Computed values

With r²SCAN, we obtain for rock-salt tin(II) selenide a cell volume per atom of 27.2 Å3/atom. Measurements on it find a volume of 27.27 Å³/atom (diffraction). With MACE-MPA-0+D3(BJ) (machine-learned potential), we obtain for KYZr2O6 [Amm2] a cell volume per atom of 14.4 Å3/atom. With PET-OMat-S (machine-learned potential), we obtain for cubic potassium hexachlorotellurate(IV) [Fm-3m] a cell volume per atom of 31.1 Å3/atom. In the lab, it shows a volume of 28.96 Å³/atom (diffraction). Calculations on Cr1 Nb2 Se4 [C2/m] (+2% [100] uniaxial strain) with SevenNet-0 (machine-learned potential) yield a cell volume per atom of 19.8 Å3/atom. When unstrained Cr1 Nb2 Se4 (C2/m) is measured, the volume is 19.17 Å³/atom (diffraction). Calculations on Cd1 Mn2 O6 Sn1 [P-3m1] with PET-OMat-S (machine-learned potential) yield a cell volume per atom of 12.5 Å3/atom. Calculations on HfZrN2 [P4/mmm] (+0.8% biaxial strain in the (001) plane) with PW91 yield a cell volume per atom of 12.1 Å3/atom. With SevenNet-l3i5+D3(BJ) (machine-learned potential), we obtain for gadolinium oxytelluride (Gd2O2Te) [I4/mmm] a cell volume per atom of 19.3 Å3/atom. As measured, it has a volume of 19.67 Å³/atom (diffraction). With PBE, we obtain for nickel titanium (TiNi) [P4/nmm] a cell volume per atom of 13.7 Å3/atom. In the lab, TiNi (P21/m) shows a volume of 13.73 Å³/atom (diffraction). With PBEsol, we obtain for LiPdAl2 [Fm-3m] a cell volume per atom of 13.8 Å3/atom. In experiments on LiPdAl2 (Fm-3m), the volume is 13.81 Å³/atom (diffraction). With PET-OMAD-S (machine-learned potential), we obtain for WSiAs [P4/nmm] a cell volume per atom of 15.1 Å3/atom. Calculations on P2TeO8 [C2/m] with PBE+D3(BJ) yield a cell volume per atom of 12.8 Å3/atom. Calculations on rock-salt cadmium(II) oxide with PBE+rVV10L yield a cell volume per atom of 13.5 Å3/atom. In the lab, it shows a volume of 12.94 Å³/atom (diffraction). Calculations on silver(I) carbonate (Ag2CO3) [C2/m] (at 7.5 GPa) with PBE yield a cell volume per atom of 11.9 Å3/atom. In the lab, Ag2CO3 (P21/m) at ambient pressure shows a volume of 12.57 Å³/atom (diffraction). Calculations on Hf2TiRuN4 [Pmmm] (at 4 GPa) with LDA yield a cell volume per atom of 10.2 Å3/atom. Calculations on rock-salt titanium monocarbide [Fm-3m] with RPBE yield a cell volume per atom of 10.4 Å3/atom. Experimentally, it has a volume of 10.13 Å³/atom (diffraction). Calculations on perovskite cadmium metastannate with PBEsol yield a cell volume per atom of 12.2 Å3/atom. Calculations on Ge1 Ni1 Pt3 Si3 [Pm] with PBEsol yield a cell volume per atom of 14.5 Å3/atom. Calculations on elemental tin (Sn) [Imma] with PET-OMAD-S (machine-learned potential) yield a cell volume per atom of 26.8 Å3/atom. In the lab, Sn (I41/amd) shows a volume of 27.05 Å³/atom (diffraction). With PBE, we obtain for indium(I) oxide (In2O) [Pn-3m] a cell volume per atom of 22.4 Å3/atom. With PBEsol, we obtain for C1 Na2 Se1 Zn2 [P4mm] a cell volume per atom of 17.5 Å3/atom. Calculations on A7 elemental antimony (at 3 GPa) with PBE yield a cell volume per atom of 30.0 Å3/atom. As measured, Sb (R-3m) at ambient pressure has a volume of 29.99 Å³/atom (78 K, diffraction). With PBE, we obtain for C7 Nb3 Ta4 [R-3m] ((0001) plane strained biaxially by +2%) a cell volume per atom of 11.5 Å3/atom. Calculations on scandium(III) chloride (ScCl3) [P63/m] with MACE-MPA-0 (machine-learned potential) (remark: doubtful: it relaxed to a cell whose proportions differ from the given one's by over 8%) yield a cell volume per atom of 34.7 Å3/atom. As measured, ScCl3 (R-3) has a volume of 26.11 Å³/atom (293 K, diffraction). With PET-MAD-S 1.6 (machine-learned potential), we obtain for ordered Si1.5Ge0.5C [Cm] a cell volume per atom of 13.1 Å3/atom. Calculations on Lu4PdGe8 [Pmm2] with PBE yield a cell volume per atom of 20.2 Å3/atom. With MACE-MPA-0+D3(BJ) (machine-learned potential), we obtain for ordered InTe0.5Se0.5 [Cm] a cell volume per atom of 32.3 Å3/atom. Calculations on C1 Ge2 Si1 [P3m1] with LDA yield a cell volume per atom of 17.2 Å3/atom. Calculations on RhPtAl2 [P4/mmm] with PET-OMat-S (machine-learned potential) yield a cell volume per atom of 14.1 Å3/atom. Calculations on ScSi2VO8 [I-4m2] with SevenNet-l3i5 (machine-learned potential) yield a cell volume per atom of 10.3 Å3/atom. With rigid-ion Morse (force field), we obtain for ordered Mg0.5Zn0.5O [P3m1] (+0.8% [0001] uniaxial strain) a cell volume per atom of 11.9 Å3/atom. With PET-OMat-S (machine-learned potential), we obtain for zinc-blende ZnO ((111) plane strained biaxially by -1.5%) a cell volume per atom of 12.2 Å3/atom. When unstrained ZnO (P63mc) is measured, the volume is 11.90 Å³/atom (293 K, diffraction). With PET-OMat-S (machine-learned potential), we obtain for Al1 Cu1 Pt1 [P3m1] a cell volume per atom of 14.3 Å3/atom.